Computed values

Mg₂ScNbO₆ in P4/mmm by revPBE → calculated band-gap energy 1.20 eV
ordered Cd₀.₂₅Zn₀.₇₅O in R3m, constrained to the MgZn₃O₄ lattice by r2SCAN0 → calculated band-gap energy 2.62 eV [experimental value: Cd0.25Zn0.75O (alloy, P63mc): band gap = 2.46 eV (film, near-band-edge luminescence)]
ordered Sn₀.₀₆₂₅Si₀.₄₃₇₅Ge₀.₅ in Pm, under biaxial strain of -2% in the (100) plane by GGA-PBEsol → calculated band-gap energy 0.00 eV
MnCoPt₄Al₂ in R3̄m, at p = 15 GPa by GGA-PBEsol → calculated band-gap energy 0.00 eV
ZrWSe2Te2 in P3m1 by HSE06 → calculated band-gap energy 0.00 eV
FeB2N3 in R32, -0.8% biaxial strain in the (0001) plane by rev-vdW-DF2 (remark: doubtful: the gap is so narrow that the bands may be crossed or inverted) → calculated band-gap energy 0.06 eV
GeSi2O6 in C222, +1% uniaxial strain along [001] by GGA-PBE → calculated band-gap energy 4.27 eV
cubic lanthanum(III) oxide in Ia3̄, under biaxial strain of +1.6% in the (111) plane by HSE06@PBE → calculated band-gap energy 5.13 eV [experimental value: La2O3 (C-form, Ia-3): optical gap = 5.6 eV (film, onset of strong absorption, UV absorption edge)]